formula; symmetry; system; functional; remark; result; experiment
LiS8; P-1, No. 2; at 4.5 gigapascals; r2SCAN+D3(BJ); without LO-TO splitting; top optical phonon 731 cm⁻¹; -
SnCdAg2Br6; R3, No. 146; -; Hartree-Fock; -; calculated band gap 8.96 eV; -
Ag3Rb2FrP2; R-3m, No. 166; -; rev-vdW-DF2; -; energy of formation -0.34 eV per atom; -
Nb2Ta2GeSi; P4mm, No. 99; lattice parameters set to Ta2Zr2GeSi values; PET-OMat-S (machine-learned potential); -; lowest optical phonon at the zone centre (negative if imaginary) 59.77 cm⁻¹; -
Hg4TeSe3; Pm, No. 6; -; rVV10; -; volume 30.3 Å³ per atom; -
ZnCd4STe4; R3m, No. 160; -1% biaxial strain parallel to (11-20); r2SCAN0; -; calculated band gap 2.07 eV; -
Co3TaTi4; P4/mmm, No. 123; -; HSE06; -; lowest optical phonon at the zone centre (negative if imaginary) 72.45 cm⁻¹; -
GaCd2NaS4; I-42m, No. 121; -; N12; doubtful: it includes the strain energy of another functional's geometry; energy of formation -0.73 eV per atom; -
3R-MoTe2; R3m; -; rVV10; doubtful: two programs disagree under rVV10; lattice thermal conductivity along the c axis at 300 K 2.334 W/(m K); MoTe2 (P63/mmc): thermal conductivity 2.5 W/(m K) (single crystal, along c, 300 K, TDTR)
TlAgCsFrCl6; F-43m, No. 216; -; r2SCAN+rVV10+SOC; -; volume 29.2 Å³ per atom; -
AlSBr; Pmn2_1, No. 31; lattice parameters set to GaSBr values; HISS; -; calculated band gap 4.22 eV; -
Cu2CdSiSe4; I-42m, No. 121; -; r2SCAN; -; energy of formation -0.47 eV per atom; -
CuSr2LiO4; P4/mmm, No. 123; -; r2SCAN+D4; without LO-TO splitting; top optical phonon 601 cm⁻¹; -
Si5C; P3m1; -; PBEsol; doubtful; "resistivity from phonons at 300 K (in the basal plane) 72.05 μΩ cm; resistivity from phonons at 300 K (along c) 159.5 μΩ cm; electron-phonon coupling constant λ 0.350; electrons' mean free path at 300 K 6.473 nm"; -
Zn3SSe2; I-4m2, No. 119; -; HSE06; -; calculated smallest direct gap 2.664 eV; -
delafossite copper aluminum oxide; R-3m, No. 166; +3% biaxial strain parallel to (10-10); r2SCAN; -; calculated smallest direct gap 2.811 eV; -
IrTi; Cmmm, No. 65; +0.75% biaxial strain parallel to (001); vdW-DF-C09; -; volume 14.8 Å³ per atom; unstrained IrTi (P4/mmm): volume 14.74 Å³/atom (diffraction)
Ba3AlN3; P63/m; -; r2SCAN; -; "lowest optical phonon at the zone centre (negative if imaginary) 61.14 cm⁻¹; mean lattice thermal conductivity at 300 K 2.594 W/(m K); lattice thermal conductivity across the c axis at 300 K 1.936 W/(m K); lattice thermal conductivity along the c axis at 300 K 3.911 W/(m K); mean lattice thermal conductivity at 300 K with a single isotope of each element 2.599 W/(m K)"; -
Be3MgH4F4; C2, No. 5; -; PET-MAD-S 1.6 (machine-learned potential); -; "shear modulus (Hill average) 10.92 GPa; Young's modulus (Hill average) 23.28 GPa; highest zone-centre vibration of the computed cell 2044 cm⁻¹; Poisson's ratio (Hill average) 0.066; longitudinal speed of sound in a polycrystal 3.960 km/s; transverse speed of sound in a polycrystal 2.699 km/s"; -
CdBiP; I212121; -; LDA; -; energy of formation 0.07 eV per atom; -
CdInGaTe4; I-4; -; PBEsol+SOC; -; calculated band gap 0.64 eV; -
InCuSb; P2_1/m, No. 11; -; LDA; -; density of states within about 0.2 eV of the Fermi level 0.400 states/eV per atom; -
Cu5AgRu2; P4/mmm, No. 123; -; r2SCAN+SOC; -; volume 12.9 Å³ per atom; -
Cd5ZnSe3STe2; Cm; -; HSE06; -; "density 5.423 g/cm³; mean distance to the nearest neighbour 2.595 Å; lattice constant a 16.11 Å; lattice constant b 4.361 Å; lattice constant c 10.40 Å; β of the conventional cell 105.3 °"; -